Calculated properties

We ran DFT-PBEsol on Cs2AgSbBr6 double perovskite [Fm-3m] and found that its calculated E_g^dir is 1.827 eV.
We ran HSE06@PBE on InAl5N6 [P3m1] and found that its calculated E_g^dir is 2.767 eV.
We ran HSE06@PBE on c-BN (P = 6 GPa) and found that its calculated E_g^dir is 10.62 eV. In experiments on BN (hexagonal (h-BN), P63/mmc), the smallest direct gap is 6.4 eV (film, 300 K, photocurrent spectroscopy).
When Sr3MgPtO6 [R-3c] (uniaxial ε_[1-100] = +1.6%, ε_⊥ = 0) is calculated with HSE06@PBE, the calculated E_g^dir is 4.553 eV.
When MgSb2O6 [P-421m] is calculated with PBEsol+D3(BJ), the calculated E_g^dir is 0.316 eV. In experiments on MgSb2O6 (P42/mnm), the optical gap is 4.05 eV (the middle of three measurements from 3.86 to 4.3 eV, at an unstated temperature).
We ran DFT-HSE06 on 4H-SiC (uniaxial strain ε = +1.6% along [1-100]) and found that its calculated E_g^dir is 4.341 eV. In experiments on unstrained SiC (3C, F-43m), the smallest direct gap is 6.0 eV (298 K).
When Ca2NBr [R-3m] is calculated with HSE06@PBE, the calculated E_g^dir is 3.751 eV.
When HfTiZr2O8 [I-42m] is calculated with DFT-r2SCAN, the calculated E_g^dir is 4.003 eV.
We ran HSEsol on WMoS3Se [P3m1] and found that its calculated E_g^dir is 2.231 eV.
When ZnCdSeTe [P3m1] is calculated with GW (G₀W₀@PBE), the calculated E_g^dir is 1.450 eV.
We ran PBE0 on Sc3InAl2N6 [C2] (uniaxial strain ε = -3% along [001]) and found that its calculated E_g^dir is 3.630 eV.
We ran HSE06@PBE on ZrGeO4 [Cmmm] and found that its calculated E_g^dir is 3.091 eV.